Calculated properties

crystal & space group & system & functional & remark & result & lab value \\
\hline
TiNiSi & F-43m & - & PET-OMat-S (machine-learned potential) & - & bulk modulus 139 GPa & - \\
TiPtSiGe & P21 & 2 + 2 superlattice & WC & doubtful: differences from other cells or methods may come from unequal k-meshes, smearings or other settings & density of states within about 0.4 eV of the Fermi level 0.440 states/eV per atom & - \\
In2Al2As3Sb & C2 & - & PBEsol+D3(BJ) & doubtful: it includes the strain energy of another functional's geometry & formation energy -0.18 eV/atom & - \\
Fe2SbTe & P-6m2 & - & DFT-PBEsol & - & density of states within about 0.4 eV of the Fermi level 0.877 states/eV per atom; spin polarisation near the Fermi level -25.40 %; largest spin moment on one atom 1.222 μB & - \\
Al2SeS & - & free-standing 2D crystal, two layers, parallel, Se over Al & r²SCAN+D3(BJ) & - & electron affinity 3.94 eV & - \\
K2AgP & Cmcm & - & DFT (r2SCAN) & - & formation energy -0.45 eV/atom & - \\
BiSbSe3 & - & free-standing 2D crystal, two layers, parallel, Se over a deeper Se & DFT (r2SCAN) & doubtful: it includes the strain energy of another functional's geometry & binding energy of the two layers 0.021 J/m² & - \\
Ti4P2IBr & P-6m2 & 1 + 1 superlattice & PET-OMat-S (machine-learned potential) & - & elastic constant C44 66.43 GPa; Poisson's ratio (Hill average) 0.225; longitudinal speed of sound in a polycrystal 5.538 km/s; transverse speed of sound in a polycrystal 3.299 km/s; elastic Debye temperature 414.0 K & - \\
TiPdCdZn & Pmm2 & - & DFT-PBE & - & calculated band gap 0.00 eV & - \\
RuCoZnGe & F-43m & - & SevenNet-l3i5 (machine-learned potential) & - & volume 12.9 Å³/atom & - \\
CoFe & P-6m2 & - & DFT (r2SCAN) & doubtful & magnetic moment 2.20 μB/atom & CoFe (CuZn type, Pm-3m): saturation moment per atom = 2.35 μB (0 K, ordered state) \\
niobium disulfide & - & free-standing 2D crystal, two layers, turned 180°, S over a hollow & PBE+D3(BJ) & - & density of states within about 0.2 eV of the Fermi level 0.830 states/eV per atom; binding energy of the two layers 0.567 J/m² & - \\
Fe4Sb2TeSe & P-6m2 & 2 + 2 superlattice & DFT (r2SCAN) & - & density of states within about 0.4 eV of the Fermi level 0.851 states/eV per atom; spin polarisation near the Fermi level -45.59 %; largest spin moment on one atom 2.474 μB & - \\
MnNiSi & P63/mmc & - & DFT-PBEsol & - & density of states within about 0.4 eV of the Fermi level 0.703 states/eV per atom; spin polarisation near the Fermi level -20.24 %; largest spin moment on one atom 2.274 μB & - \\
Co4Mn2TiSb & P4/mmm & 1 + 1 superlattice & PET-OMat-S (machine-learned potential) & - & shear modulus (Hill average) 83.21 GPa; Young's modulus (Hill average) 211.2 GPa; Poisson's ratio (Hill average) 0.269; longitudinal speed of sound in a polycrystal 5.660 km/s; transverse speed of sound in a polycrystal 3.182 km/s; elastic Debye temperature 448.1 K & - \\
Ta4MoWCo2 & P4/mmm & 1 + 1 superlattice & DFT-PBEsol & - & calculated band gap 0.00 eV & - \\
face-centered cubic iridium & - & - & TPSS & - & density of states within about 0.4 eV of the Fermi level 0.981 states/eV per atom; Drude plasma energy (mean over directions) 10.38 eV; resistivity times mean free path, ρλ (mean over directions) 3.762 10⁻¹⁶ Ω m² & Ir (Fm-3m): product of resistivity and mean free path = 3.8 10⁻¹⁶ Ω m² (film, 295 K, by Fuchs' model, Fuchs-Sondheimer fit of resistivity against thickness) \\
Ti2TaNbRu4 & P4/mmm & 1 + 1 superlattice & DFT (r2SCAN) & - & calculated band gap 0.00 eV & - \\
Si3Ge3Sn2 & Pc & 2 + 2 superlattice & DFT-PBEsol & - & density of states within about 0.4 eV of the Fermi level 0.132 states/eV per atom & - \\
PdIrCo2Si4 & Pm & 1 + 1 superlattice & PET-OMat-S (machine-learned potential) & - & bulk modulus 176 GPa & - \\
GaCBr & - & free-standing 2D crystal, two layers, parallel, Br over Ga & PBE+D3(BJ)+SOC & doubtful & density of states within about 0.2 eV of the Fermi level 0.135 states/eV per atom & - \\
H2Cd2O2BrCl & P3m1 & 3 + 3 superlattice & DFT-PBEsol & - & formation energy -1.11 eV/atom & - \\
tungsten & Im-3m & - & PET-OMat-S (machine-learned potential) & - & volume 16.2 Å³/atom & volume = 15.85 Å³/atom (diffraction) \\
ZnSnSe2 & Pm & - & DFT-PBE & doubtful: it includes the strain energy of another functional's geometry & formation energy -0.44 eV/atom & - \\
Ge4S2TeSe & Pm & 2 + 2 superlattice & PET-MAD-S 1.6 (machine-learned potential) & doubtful: it relaxed to a cell whose proportions differ from the given one's by over 8% & volume 23.8 Å³/atom & - \\
Mg3Sb2P4 & P-43m & - & DFT (r2SCAN) & - & volume 25.5 Å³/atom & - \\
PdNiTe4 & P2/m & - & DFT-PBEsol & doubtful & formation energy -0.27 eV/atom & - \\
WSeTe & - & free-standing 2D crystal, two layers, turned 180°, Se over a hollow & DFT (r2SCAN) & doubtful & electron affinity 3.20 eV & - \\
ScTaAlAs & Pm & - & PET-MAD-S 1.6 (machine-learned potential) & - & volume 17.5 Å³/atom & - \\
ZnCdHg2S2Te2 & P3m1 & 2 + 2 superlattice & PET-OMat-S (machine-learned potential) & - & formation energy -0.31 eV/atom & - \\
Li4Cu2GeSb & P-4m2 & 2 + 2 superlattice & DFT-PBE & - & density of states within about 0.4 eV of the Fermi level 0.196 states/eV per atom & - \\
Cd4S2TeSe & I-42m & - & PET-OMAD-S (machine-learned potential) & - & formation energy -0.53 eV/atom & - \\